CaSeO₄ (space group #63), in the unit cell of CaSO₄ by PBEsol => wavenumber of the lowest-lying optical phonon at the Brillouin zone centre (negative if imaginary) 32.71 1/cm
PbSiGe₂ (space group #160), -2% (112̄0) biaxial strain by PBE => energy relative to the unstrained structure 6.991 meV/atom, mean biaxial stress (tension positive) -2.037 GPa
Zr₄VC₅ (space group #166) by PET-MAD-S 1.6 (machine-learned potential) => E_form -0.91 eV atom⁻¹
akimotoite (MgSiO₃) (space group #148) by GW (G0W0@PBE) => computed VBM–CBM gap 8.47 eV [experimental value: MgSiO3 (enstatite, Pbca): band gap = 8.8 eV (300 K, normal-incidence specular reflectance)]
Hf₃Ag₃Sn₂ (space group #99) by PET-OMat-S (machine-learned potential) => cell volume per atom 20.5 Å³ per atom
cubic Rb₂Se by PBEsol => computed VBM–CBM gap 1.71 eV
ordered Sn₀.₂Ge₀.₈Te (space group #8), +1.2% (001) biaxial strain by PBE => electron effective mass m* 0.20 m0
Zn₂CdO₃ (space group #36), +2% (001) biaxial strain by PBE => energy relative to the unstrained structure 5.493 meV/atom, mean biaxial stress (tension positive) 3.147 GPa
Ge₂Ga₂S₅ (space group #164) by rev-vdW-DF2 => cell volume per atom 19.3 Å³ per atom
ordered Ti₀.₇₅Hf₀.₂₅Si (space group #47) by PBEsol => mass per unit volume 6.070 g cm⁻³, avg. NN distance rNN 2.630 angstrom, unit cell dimension a 3.682 angstrom, unit cell dimension b 4.236 angstrom, lattice parameter c 7.620 angstrom, average nearest-neighbor distance at the 12-coordinate Hf site 2.793 angstrom
WMo₂ReS₈ (space group #25), uniaxial strain ∥ [100]: +2% by GFN1-xTB (tight binding) (remark: doubtful: it relaxed to a cell whose proportions differ from the given one's by over 8%) => average DOS within approximately ±0.4 eV of the Fermi level 0.208 states/eV per atom, energy relative to the unstrained structure 2.435 meV/atom, σ (uniaxial, tension positive) 2.284 GPa
Sr₂MnO₃Cl (space group #129), FM state by PBEsol => cell volume per atom 15.3 Å³ per atom [experimental value: Sr2MnO3Cl (P4/nmm): volume = 15.60 Å³/atom (diffraction)]
LaGaSe₃ (space group #74) by PBE => cell volume per atom 25.8 Å³ per atom
CrOI, free-standing 2D crystal by PBE (remark: not the ground state) => electron affinity (EA) 4.54 eV
SbGaNAs (space group #160) by PBE+D3(BJ) => average DOS within approximately ±0.2 eV of the Fermi level 0.413 states/eV per atom, mean Fermi velocity ⟨vF⟩ 5.826 10⁵ m/s
Sn₂PtSe₆ (space group #164), uniaxial strain ∥ [112̄0]: -1.2% by PBE+D3(BJ) => cell volume per atom 23.4 Å³ per atom
1T-HfS2 (space group P-3m1), +0.8% biaxial strain in the (0001) plane by PET-OMat-S+D3(BJ) (machine-learned potential) => cell volume per atom 21.8 Å³ per atom
HfSiS (space group #129), -1% (001) biaxial strain by PBEsol => energy relative to the unstrained structure 3.208 meV/atom, mean biaxial stress (tension positive) -2.963 GPa
Nb₇MoN₈ (space group #25), +1.6% (010) biaxial strain by rev-vdW-DF2 => computed VBM–CBM gap 0.00 eV
ordered Ga₀.₄Al₀.₆As (space group #160) by LDA (remark: without LO-TO splitting) => highest-frequency Γ mode without LO–TO splitting 382 1/cm
VMoGeSi₃ (space group #38), external pressure of 3 GPa by r2SCAN => cell volume per atom 13.2 Å³ per atom
LiNd₂AgP₄ (space group #115) by PBE => E_form -0.88 eV atom⁻¹
TiSi₂O₆ (space group #5), -0.8% (001) biaxial strain by PBE0 => computed direct band gap 6.898 eV
ordered ZnSe₀.₅Te₀.₅ (space group #156) by Stillinger-Weber (force field) => Debye temperature (elastic) 276.7 K